tetragonal Mg2SiGeAs4 in I-4 by SG4 -> bulk modulus 60 GPa
magnetite (Fe3O4) in Fd-3m, +3% uniaxial strain along [001] by DFT-PBEsol -> electronic DOS in a window of about ±0.4 eV centered on the Fermi energy 0.867 states/eV per atom, spin polarization ratio near the Fermi energy -93.11 %, largest single-site spin moment (m_max) 3.172 Bohr magnetons; vs measured: unstrained Fe3O4 (Fd-3m): ordered moment = 3.82 μB (for Fe, A site, polarized neutron diffraction)
Mo2AlC in R-3m by DFT-PBEsol (remark: without LO-TO splitting) -> highest optical phonon frequency at Γ 655 cm^-1
orthorhombic Mo2RuNi in Pmmm by DFT-HSE06 -> volume per atom 13.6 A^3/atom
rhombohedral LaPtAl4Ge2 in R-3m by DFT (LDA) (remark: doubtful: it includes the strain energy of another functional's geometry) -> E_form -0.70 eV/atom
monoclinic Mg3SSeTe in Cm by DFT-PBEsol -> isotropic aggregate VS 2.144 km s⁻¹, θD from the mean sound velocity 239.4 K
CoPd7 in Fm-3m by PBEsol+SOC (remark: doubtful) -> net magnetic moment μ 0.56 Bohr magnetons per atom
rhombohedral Ga2AlBAs4 in R3m by DFT-PBEsol -> volume per atom 20.4 A^3/atom
hexagonal gallium(II) sulfide, uniaxially strained by +0.75% along [0001] by HSE06+D3(BJ) -> calculated bandgap energy 2.48 eV; vs measured: unstrained GaS (P63/mmc): band gap = 2.5 eV
Al8NP7 in P-4m2 by DFT-PBEsol -> directional harmonic mean hole mass ⟨1/mh*⟩⁻¹ 0.492 m_e, G_VRH 49.62 GPa, Hill-averaged Young's modulus 126.6 GPa, second-order elastic constant C11 173.0 GPa, second-order elastic constant C12 39.00 GPa
monoclinic PtNiS4 in C2/m by SCAN+rVV10 (remark: doubtful: it includes the strain energy of another functional's geometry) -> E_form -0.48 eV/atom
wurtzite beryllium oxide, uniaxially strained by +1% along [11-20] by MACE-MPA-0 (machine-learned potential) -> volume per atom 7.1 A^3/atom; vs measured: unstrained BeO (P63mc): volume = 6.90 Å³/atom (diffraction)